Computed values

Calculations on a sheet of MoTe2 with PBE (remark: without LO-TO splitting) yield a top optical phonon of 286 cm⁻¹. Calculations on Pt1 Si1 Zr1 in F-43m with PBEsol yield a lowest optical phonon at the zone centre (negative if imaginary) of 213.7 cm⁻¹, a mean electronic relative permittivity of 16.15, a long-wavelength refractive index (mean over directions) of 4.019 and a birefringence (extraordinary less ordinary index) of 0.000. With PBEsol, we obtain for CoFe in P-3m1 (-0.5% biaxial strain in the (10-10) plane) (remark: doubtful) a density of states within about 0.4 eV of the Fermi level of 1.333 states/eV per atom, a largest spin moment on one atom of 1.398 μB, an energy relative to the unstrained cell of 0.909 meV/atom and a mean in-plane stress, positive in tension of -2.351 GPa. In experiments on unstrained CoFe (CuZn type, Pm-3m), the ordered moment is 3 μB (for Fe, ordered state). With AM05, we obtain for zinc-blende MgTe an energy of formation of -0.8 eV per atom. Experiment gives MgTe (P63mc) a formation enthalpy of -208 kJ/mol (powder, tabulated experimental enthalpy). With PET-MAD-S 1.6 (machine-learned potential), we obtain for hexagonal LaBr3 a volume of 32 Å³ per atom. When it is measured, the volume is 30.98 Å³/atom (diffraction). Calculations on As1 O6 Pb2 Ta1 in P4/mmm (at 8 GPa) with PBE yield a lattice constant a of 4.028 Å, a lattice constant c of 8.148 Å, a density of 9.625 g/cm³, a mean distance to the nearest neighbour of 2.140 Å and a mean distance from the As site to its 6 nearest neighbours of 2.047 Å. With CHGNet 0.3.0+D3(BJ) (machine-learned potential), we obtain for rhombohedral BiAlO3 (-2% biaxial strain in the (0001) plane) an energy relative to the unstrained cell of 6.507 meV/atom and a mean in-plane stress, positive in tension of -5.132 GPa. With PBEsol, we obtain for 10H-SiC in P3m1 (+2% uniaxial strain along [0001]) a mean electron mass of 0.49 electron masses. Experimentally, unstrained SiC (α, wurtzite, P63mc) has an electron mass of 0.6 m_e. With PBE+U, we obtain for Ag1 Nb1 Ni1 O4 in P4322 a lattice constant a of 6.343 Å and a lattice constant c of 8.976 Å. Calculations on Co1 Ir1 in R-3m (-2.4% uniaxial strain along [0001]) with PBEsol yield a volume of 12 Å³ per atom. With r2SCAN, we obtain for O3 Pb1 Zr1 in Amm2 (+1.6% biaxial strain in the (010) plane, other dimensions held) a mean distance to the nearest neighbour of 2.109 Å, a shortest distance from Zr to its first shell of neighbours of 2.024 Å and a longest distance from Zr to its first shell of neighbours of 2.248 Å. Calculations on Ge1 Ni1 Pt1 Si1 in Pmn21 with PBEsol yield a lattice constant a of 3.555 Å, a lattice constant b of 5.422 Å, a lattice constant c of 5.856 Å, a density of 10.43 g/cm³ and a mean distance to the nearest neighbour of 2.366 Å. Calculations on NaTlF4 in R-3m with LDA yield a shear modulus (Hill average) of 28.31 GPa, a Young's modulus (Hill average) of 75.19 GPa, an elastic constant C11 of 123.6 GPa, an elastic constant C12 of 66.96 GPa and an elastic constant C13 of 48.75 GPa. With MACE-MPA-0 (machine-learned potential), we obtain for Cu1 Ir4 Pd1 in P4/mmm a volume of 17 Å³ per atom. Calculations on Nb3Ir in Pm-3n with AM05 yield a computed band gap of 0.0 eV. In experiments on it, the band gap is 0 eV (a metal, no gap). With PBEsol, we obtain for Ni2Si in Pnma (+1% uniaxial strain along [100]) a lattice constant a of 4.955 Å, a lattice constant b of 3.696 Å, a lattice constant c of 6.985 Å, a density of 7.554 g/cm³, a mean distance to the nearest neighbour of 2.300 Å and a shortest distance from Ni to its first shell of neighbours of 2.287 Å. Experimentally, Ni2Si (Pnma) has a = 4.99, b = 3.72, c = 7.06 Å (diffraction, on the paper's own axes). Experimentally, unstrained Ni2Si (orthorhombic, Pnma) has a density of 7.4 g/cm³ (298 K).